formula, space group, case, method, remark, top zone-centre optical mode [cm^-1], experiment
Cl, No. 64, at 6 GPa, r²SCAN+D3(BJ), without LO-TO splitting, 493, "Cl (Cmce) at ambient pressure: highest zone-centre phonon 540 cm⁻¹ (15 K, Raman spectroscopy)"
NiTaTiGe5, No. 123, -, DFT-HSE06, without LO-TO splitting, 293, -
GaAlNi4Ti2, No. 123, -, DFT-r2SCAN, without LO-TO splitting, 346, -
beta-InSe, No. 194, -2% uniaxial strain along [0001], HSE06+D3, without LO-TO splitting, 230, "unstrained InSe (P63/mmc): highest zone-centre phonon 226.7 cm⁻¹ (single crystal, Raman)"
NbTiCrN3, No. 107, -, DFT-PBEsol, not the ground state; without LO-TO splitting, 689, -
RbTaCl6, C2/m, -, PET-OMat-S (machine-learned potential), without LO-TO splitting, 362, -
AlGa2Ni4Y, No. 166, -, SevenNet-0 (machine-learned potential), without LO-TO splitting, 362, -
GaNiAgTi, No. 216, -, DFT-PBEsol, without LO-TO splitting, 227, -
Ga4B2As5Sb, P3m1, -, SevenNet-0 (machine-learned potential), without LO-TO splitting, 570, -
Fe2HfYCGe2, No. 8, -, PET-OMat-S (machine-learned potential), without LO-TO splitting, 915, -
Ru3MnHf2, No. 166, -, PET-OMat-S (machine-learned potential), without LO-TO splitting, 307, -
Zn3Co4Mg, No. 123, -, DFT-PBEsol, without LO-TO splitting, 356, -
Au2AsPSe8, No. 81, -, MACE-MPA-0 (machine-learned potential), doubtful: it relaxed to a cell whose proportions differ from the given one's by over 8%; without LO-TO splitting, 298, -
CaAl2SnO6, P-3m1, -, rev-vdW-DF2, without LO-TO splitting, 921, -
VCoSi, R-3m, -, SevenNet-l3i5 (machine-learned potential), without LO-TO splitting, 355, -
Cu2Ni2Co3, No. 160, -, PET-OMat-S (machine-learned potential), without LO-TO splitting, 286, -